{"compound": "CuNb2O6", "space_group": "P-1, No. 2", "system": "(1 0 0) slab, slab thickness = 10.9 Å", "method": "r2SCAN+D3(BJ)", "remark": "not the ground state", "VBM depth below vacuum [eV]": 6.36}
{"compound": "YbRu2Si2", "space_group": "I4/mmm", "system": "(100) surface, 8.3 Å film", "method": "PBEsol", "density of states N(E) averaged over approximately EF ± 0.2 eV [states/eV per atom]": 1.894}
{"compound": "ZrAlMoN3", "space_group": "I4mm, No. 107", "system": "(1 1 0) slab, slab thickness = 6.5 Å", "method": "LDA", "remark": "doubtful", "density of states N(E) averaged over approximately EF ± 0.2 eV [states/eV per atom]": 0.430}
{"compound": "Co2AuTe4", "space_group": "I41/amd, No. 141", "system": "Ni on the Co site, 1 in every 8 substituted", "method": "HSE06", "density of states N(E) averaged over approximately EF ± 0.4 eV [states/eV per atom]": 0.229}
{"compound": "Rh6CoNiAl8", "space_group": "I4/mmm, No. 139", "method": "SCAN", "reflectance (589 nm) [%]": 46.20, "optical constant k at λ = 589 nm": 2.522, "refractive index at 193 nm": 2.497, "optical constant k at λ = 193 nm": 1.699}
{"compound": "Mg3Y3AuAgCu", "space_group": "P3, No. 143", "system": "neutral B in an interstitial position, 27-atom supercell, elemental reference states", "method": "HSE06", "remark": "doubtful: it includes the strain energy of another functional's geometry", "defect formation energy [eV]": 1.06}
{"compound": "Hf3Ir2RhAl3", "space_group": "P-62m, No. 189", "system": "(10-10) slab, slab thickness = 12.4 Å", "method": "r²SCAN", "average nearest-neighbour interatomic distance [Å]": 2.611, "height difference between the highest and lowest nuclei in the film [Å]": 10.73, "shortest interatomic distance [Å]": 2.513}
{"compound": "MgScPt", "space_group": "Pnma", "system": "(001) surface, 8.3 Å film", "method": "HSE06", "calculated E_gap [eV]": 0.00}
{"compound": "LaRhP", "space_group": "I41md, No. 109", "system": "(1 1 0) slab, slab thickness = 4.3 Å", "method": "HSEsol+SOC", "remark": "doubtful: it includes the strain energy of another functional's geometry", "surface energy [J/m^2]": 1.25}
{"compound": "CuMo7N8", "space_group": "P3m1, No. 156", "system": "short dopant–dopant distance", "method": "PBEsol", "density of states N(E) averaged over approximately EF ± 0.4 eV [states/eV per atom]": 0.393, "defect pairing energy (negative when pairing is favourable) [eV]": -0.293}
{"compound": "hcp Sn", "method": "PBEsol", "average volume per atom [Å³/atom]": 26.1, "measured": "Sn (I41/amd): volume = 27.05 Å³/atom (diffraction)"}
{"compound": "TaNi4Al5", "space_group": "P4/mmm, No. 123", "method": "HSE06", "calculated E_gap [eV]": 0.00}
{"compound": "MoMnFeAl", "space_group": "F-43m, No. 216", "method": "rev-vdW-DF2", "remark": "doubtful: it includes the strain energy of another functional's geometry", "E_form [eV atom⁻¹]": -0.26}
{"compound": "HoH3O3", "space_group": "P63/m", "method": "PBEsol", "lattice parameter a [Å]": 6.235, "c-axis length [Å]": 3.480, "measured": "a = 6.266, c = 3.553 Å"}
{"compound": "TaSn2", "space_group": "I4/mcm, No. 140", "system": "(1 0 1) slab, slab thickness = 10.8 Å", "method": "rVV10", "calculated E_gap [eV]": 0.00}
{"compound": "beta-LiAlH4", "system": "(0 0 1) slab, slab thickness = 5.2 Å", "method": "PBEsol", "electron affinity χ [eV]": 2.35}
{"compound": "Fe3Si4", "space_group": "C2/m", "method": "PBEsol", "magnetic moment [Bohr magnetons per atom]": 0.12}
{"compound": "CdCuBi4S8", "space_group": "C2/m, No. 12", "method": "BLYP", "remark": "doubtful: it includes the strain energy of another functional's geometry", "energy relative to the composition-weighted average of CuBi2S4 and CdBi2S4 in their C2/m forms [meV per atom]": 8.507}
{"compound": "MgScGa", "space_group": "P-62m, No. 189", "system": "(10-10) slab, slab thickness = 12.0 Å", "method": "r²SCAN", "density of states N(E) averaged over approximately EF ± 0.2 eV [states/eV per atom]": 0.619}
{"compound": "Sr5O4", "space_group": "I4/m", "system": "(100) surface, 8.2 Å film", "method": "HSE06", "remark": "doubtful: so small a gap may close between the k-points", "calculated E_gap [eV]": 0.05}
{"compound": "MnAlTe4", "space_group": "P2/m, No. 10", "system": "two-dimensional (2D) nanosheet, thickness 1 layer", "method": "rev-vdW-DF2", "near-EF spin polarization [%]": -3.89, "maximum atom-resolved spin moment [μB]": 2.840}
{"compound": "Fe2Ge3", "space_group": "P-4c2, No. 116", "system": "neutral C in an interstitial position, 40-site supercell", "method": "r2SCAN+rVV10", "remark": "doubtful", "calculated energy of the lowest unoccupied state relative to the highest occupied state [eV]": 0.000}
{"compound": "AuInSTe", "space_group": "Cm, No. 8", "method": "PET-OMat-S (machine-learned potential)", "average volume per atom [Å³/atom]": 30.2}
{"compound": "BaSiF6", "space_group": "R-3m", "system": "(11-20) surface, 14.4 Å film", "method": "r2SCAN+SOC", "remark": "doubtful: it includes the strain energy of another functional's geometry", "surface energy [J/m^2]": 0.34}